According to PET-OMat-S (machine-learned potential), Zr3HfO8 (I-42m) (+1.5% biaxial strain in the (110) plane) has an elastic strain energy of 3.627 meV per atom and an average of the two in-plane principal stresses (tension taken as positive) of 3.011 GPa.

According to r²SCAN, 3C-aluminum nitride (remark: without LO-TO splitting) has a top zone-centre optical mode of 663 cm-1. When AlN (F-43m) is measured, the highest zone-centre phonon is 646 cm⁻¹ (film, infrared spectroscopic ellipsometry).

At the CHGNet 0.3.0 (machine-learned potential) level, RhPt2 (P-3m1) shows a lowest ω_opt(Γ) (< 0 if imaginary) of 43.62 cm-1.

At the CHGNet 0.3.0 (machine-learned potential) level, CoNiGeSi (Pmn21) (-1.5% uniaxial strain along [100]) shows a cell volume per atom of 12.7 Å3/atom.